Calculated properties

Calculations on Mg4LaSr [F-43m] with r2SCAN meta-GGA yield a plasma frequency of 2.95 eV, a √⟨v_F²⟩ of 4.01 ×10⁵ m/s and a ρ0λ product of 23.6 ×10⁻¹⁶ Ω m².
Calculations on AlRu5Nb4 [P4/mmm] with r2SCAN meta-GGA yield a plasma frequency of 4.22 eV, a √⟨v_F²⟩ of 3.94 ×10⁵ m/s, a ρ0λ product of 12.8 ×10⁻¹⁶ Ω m², a ħω_p,min of 2.10 eV, a largest principal plasma frequency of 4.95 eV and a resistivity scaling figure of merit ρλ for the best axis of 9.53 ×10⁻¹⁶ Ω m².
Calculations on MgIn8Sn2 [C2/m] with r2SCAN meta-GGA yield a plasma frequency of 4.75 eV, a √⟨v_F²⟩ of 8.18 ×10⁵ m/s, a ρ0λ product of 19.1 ×10⁻¹⁶ Ω m², a ħω_p,min of 3.87 eV, a largest principal plasma frequency of 5.41 eV and a resistivity scaling figure of merit ρλ for the best axis of 15.3 ×10⁻¹⁶ Ω m².
With r2SCAN meta-GGA, we obtain for CdRhTb4 [F-43m] a plasma frequency of 1.73 eV, a √⟨v_F²⟩ of 2.06 ×10⁵ m/s and a ρ0λ product of 36.9 ×10⁻¹⁶ Ω m².
Calculations on SnY2S [R3m] with r2SCAN meta-GGA yield a plasma frequency of 4.06 eV, a √⟨v_F²⟩ of 5.36 ×10⁵ m/s, a ρ0λ product of 16.7 ×10⁻¹⁶ Ω m², a ħω_p,min of 3.09 eV, a largest principal plasma frequency of 4.46 eV and a resistivity scaling figure of merit ρλ for the best axis of 14.3 ×10⁻¹⁶ Ω m².
Calculations on YRuAl [Pnma] with r2SCAN meta-GGA yield a plasma frequency of 3.85 eV, a √⟨v_F²⟩ of 3.96 ×10⁵ m/s, a ρ0λ product of 14.8 ×10⁻¹⁶ Ω m², a ħω_p,min of 3.30 eV, a largest principal plasma frequency of 4.75 eV and a resistivity scaling figure of merit ρλ for the best axis of 8.99 ×10⁻¹⁶ Ω m².
With r2SCAN meta-GGA, we obtain for ScZr2Se [Cmcm] a plasma frequency of 2.10 eV, a √⟨v_F²⟩ of 2.71 ×10⁵ m/s, a ρ0λ product of 35.2 ×10⁻¹⁶ Ω m², a ħω_p,min of 0.95 eV, a largest principal plasma frequency of 2.98 eV and a resistivity scaling figure of merit ρλ for the best axis of 19.7 ×10⁻¹⁶ Ω m².
Calculations on La2Ni3IrGe4 [P4mm] with r2SCAN meta-GGA yield a plasma frequency of 3.97 eV, a √⟨v_F²⟩ of 4.26 ×10⁵ m/s, a ρ0λ product of 14.1 ×10⁻¹⁶ Ω m², a ħω_p,min of 2.49 eV, a largest principal plasma frequency of 4.53 eV and a resistivity scaling figure of merit ρλ for the best axis of 10.7 ×10⁻¹⁶ Ω m².
Calculations on Rh2La3B2N3 [I4/mmm] with r2SCAN meta-GGA yield a plasma frequency of 3.60 eV, a √⟨v_F²⟩ of 6.12 ×10⁵ m/s, a ρ0λ product of 24.0 ×10⁻¹⁶ Ω m², a ħω_p,min of 2.83 eV, a largest principal plasma frequency of 3.93 eV and a resistivity scaling figure of merit ρλ for the best axis of 20.0 ×10⁻¹⁶ Ω m².
With r2SCAN meta-GGA, we obtain for Zr4SbN2S [P-6m2] a plasma frequency of 3.83 eV, a √⟨v_F²⟩ of 5.45 ×10⁵ m/s, a ρ0λ product of 19.6 ×10⁻¹⁶ Ω m², a ħω_p,min of 3.00 eV, a largest principal plasma frequency of 4.18 eV and a resistivity scaling figure of merit ρλ for the best axis of 16.4 ×10⁻¹⁶ Ω m².
Calculations on Al3CoSc6 [P21/m] with r2SCAN meta-GGA yield a plasma frequency of 1.71 eV, a √⟨v_F²⟩ of 1.86 ×10⁵ m/s, a ρ0λ product of 34.2 ×10⁻¹⁶ Ω m², a ħω_p,min of 1.32 eV, a largest principal plasma frequency of 2.12 eV and a resistivity scaling figure of merit ρλ for the best axis of 23.7 ×10⁻¹⁶ Ω m².
With r2SCAN meta-GGA, we obtain for Sn3GaCu4Ca2 [P-4m2] a plasma frequency of 5.84 eV, a √⟨v_F²⟩ of 8.40 ×10⁵ m/s, a ρ0λ product of 12.4 ×10⁻¹⁶ Ω m², a ħω_p,min of 5.39 eV, a largest principal plasma frequency of 6.05 eV and a resistivity scaling figure of merit ρλ for the best axis of 11.2 ×10⁻¹⁶ Ω m².
With r2SCAN meta-GGA, we obtain for fcc In a plasma frequency of 10.65 eV, a √⟨v_F²⟩ of 15.7 ×10⁵ m/s and a ρ0λ product of 7.17 ×10⁻¹⁶ Ω m². Experimentally, In (I4/mmm) has a plasma energy of 10.9 eV (unrestricted Drude plus two-Lorentz fit).
Calculations on FeMn3La2Si4 [P-4m2] with r2SCAN meta-GGA yield a plasma frequency of 1.59 eV, a √⟨v_F²⟩ of 2.59 ×10⁵ m/s, a ρ0λ product of 54.4 ×10⁻¹⁶ Ω m², a ħω_p,min of 1.44 eV, a largest principal plasma frequency of 1.65 eV and a resistivity scaling figure of merit ρλ for the best axis of 51.3 ×10⁻¹⁶ Ω m².
Calculations on Cu4ZrSc2Si4 [Immm] with r2SCAN meta-GGA yield a plasma frequency of 2.98 eV, a √⟨v_F²⟩ of 4.06 ×10⁵ m/s, a ρ0λ product of 25.9 ×10⁻¹⁶ Ω m², a ħω_p,min of 2.82 eV, a largest principal plasma frequency of 3.18 eV and a resistivity scaling figure of merit ρλ for the best axis of 24.4 ×10⁻¹⁶ Ω m².
With r2SCAN meta-GGA, we obtain for Sc3Co2Ru [P4/mmm] a plasma frequency of 3.54 eV, a √⟨v_F²⟩ of 4.33 ×10⁵ m/s, a ρ0λ product of 18.7 ×10⁻¹⁶ Ω m², a ħω_p,min of 2.60 eV, a largest principal plasma frequency of 3.93 eV and a resistivity scaling figure of merit ρλ for the best axis of 15.7 ×10⁻¹⁶ Ω m².